DFT results

Crystal, Symmetry, Theory, Static dielectric constant, measured
SrCa2AlN3, P2_1/c, DFT-r2SCAN, 18, -
SnS2, Fd-3m, r2SCAN+rVV10, 12, SnS2 (P-3m1): static permittivity = 17.8 (in the basal plane)
LiNbO3-type lithium tantalate, -, r2SCANh, 36, "static permittivity = 47 (LiNbO3 type, single crystal)"
Mg2CdZn2Se5, Imm2, HSEsol, 8, -
La3FeO6, Cmc2_1, "r2SCAN, with HSE06's ε∞", 17, -
AgGaSnS4, I-4, r2SCANh, 9, -
Bi4Ta2O11, P-1, r2SCANh, 62, -
β-Li3PO4, Pmn21, DFT-r2SCAN, 5, -
ZnGeAsP, I2_12_12_1, HSEsol, 12, -
CdZnGe2P4, I-4, r2SCANh, 12, -
GaAlSb2, P-4m2, DFT-r2SCAN, 14, -
MgZn4Te5, I-4, HSEsol, 9, -